Ru5CoAl6 (P4/mmm), neutral cobalt antisite on the ruthenium site (site 2 of 3), 24-atom cell, μi = μi(pure element) by TM (remark: doubtful: it includes the strain energy of another functional's geometry) -> formation energy 0.23 eV
KSrRhH6 (F-43m), neutral hydrogen-site vacancy, supercell of 36 atoms by DSH (remark: doubtful) -> computed widest gap near the Fermi level 2.961 eV
Na2Te3Mo3O16 (C2), neutral oxygen-site vacancy (site 1 of 8), supercell of 24 atoms by HSE (remark: doubtful) -> computed widest gap near the Fermi level 2.197 eV [experimental value: undoped Na2Te3Mo3O16 (C2): band gap = 2.95 eV]
Ti2V4W3 (P-3m1) by r²SCAN -> volume 14.8 Å³/atom
BaN6 (P21/m) by HISS -> computed band gap 5.64 eV
Ba2SiS4 (Ama2), neutral barium-site vacancy (11-fold site), supercell of 28 atoms by HSE -> mean outward shift of the defect site's first shell of neighbours -0.357 Å, largest shift of a host atom 0.507 Å
Ni3Te2Se4 (110) surface (C2/m), d_slab = 3.6 Å by SOGGA -> computed band gap 0.00 eV
1T-HfTe2, sulfur substitutional on tellurium, 1 out of 18 by MACE-MPA-0 (machine-learned potential) (remark: doubtful: it includes the strain energy of another functional's geometry) -> substitution energy -1.03 eV
Sc5Ru (P-1) by GGA-PBEsol -> density of states within about 0.4 eV of the Fermi level 1.185 states/eV per atom, shear modulus (Hill average) 36.26 GPa, Young's modulus (Hill average) 92.35 GPa, Poisson's ratio (Hill average) 0.274, longitudinal speed of sound in a polycrystal 5.231 km/s, transverse speed of sound in a polycrystal 2.921 km/s
Ba3Pd2Ge4 (C2/m) by HSE (remark: doubtful: it includes the strain energy of another functional's geometry) -> formation energy -0.72 eV/atom
Sc6MnAs2 (10-10) surface (P-62m), d_slab = 6.2 Å by r²SCAN -> surface energy 1.13 J/m2
CaPb2SnTe4 (P2/m) by HSE -> volume 33.6 Å³/atom